Computed values

According to HSEsol, jeppeite (K$_2$Ti$_6$O$_{13}$) in C2/m has a volume per atom of 12 Å³/atom. Experimentally, K2Ti6O13 (C2/m) has a volume of 12.73 Å³/atom (diffraction).
According to r²SCAN, triclinic Ni$_5$Rh$_6$ in P$\bar{1}$ has an elongation of the Wulff shape of 1.009, a flatness of the Wulff construction of 1.01, a mean surface energy of the equilibrium morphology of 2.13 J m⁻², a ΔE$_f$ (5 nm particle) of 0.253 eV per atom and a degree of sphericity of the equilibrium crystal habit of 0.91.